Q: What does MACE-MPA-0 (machine-learned potential) give for the Mn2Fe2Co(10-11) surface (space group R-3m) (film 4.2 angstroms in thickness)?
A: The surface energy per unit area is 2.6 J m⁻².

Q: What does r2SCAN+rVV10 give for LiCrGe2O6 (space group C2/c)?
A: The highest spin magnetic moment among all atomic sites is 2.509 μ_B.
When LiCrGe2O6 (P21/c) is measured, the ordered moment is 2.33 μB (for Cr).

Task: estimate the HSE06 result for a neutral Al vacancy defect (next to 8 Al, 2 Mo and 2 Ta) in TaNbMoAl9 (space group Fmm2) (simulation box of 36 atoms).
Answer: density of states N(E) averaged over approximately EF ± 0.4 eV 0.130 states/eV per atom

Task: estimate the r2SCAN+rVV10 result for the BaCaCdAs2(100) surface (space group Cmc21) (film 4.4 angstroms in thickness).
Answer: ionization energy 2.7 eV